First-principles data

| Compound | Space group | Case | Theory | Volume per atom [Å^3/atom] | experiment |
|---|---|---|---|---|---|
| In2AlAsSb2 | P3m1 | (0001)-plane biaxial strain: +1% | PET-OMat-S (machine-learned potential) | 32.5 | - |
| Mg2CdIn2SiO8 | Cm | -1.6% biaxial strain in the (001) plane | r2SCAN | 11.8 | - |
| In2NiSn | Fm-3m | - | PET-OMat-S (machine-learned potential) | 22.0 | - |
| high quartz (SiO2) | - | (10-10)-plane biaxial strain: -1.5% | non-SCC DFTB (tight binding) | 12.8 | unstrained SiO2 (P6222): volume = 13.23 Å³/atom (diffraction) |
| PbAl2HfO6 | R32 | - | PBE | 10.7 | - |
| ordered Rb0.75Cs0.25Cl0.75I0.25 | Pm-3m | -1% uniaxial strain parallel to [110] | PBE | 43.5 | - |
| Pd2Cu2InSnBi2 | P3m1 | - | PET-OMat-S (machine-learned potential) | 21.3 | - |
| Li2SbAsO6 | R-3 | ordered, space group R-3, 0% unlike pairs | r2SCAN | 10.3 | - |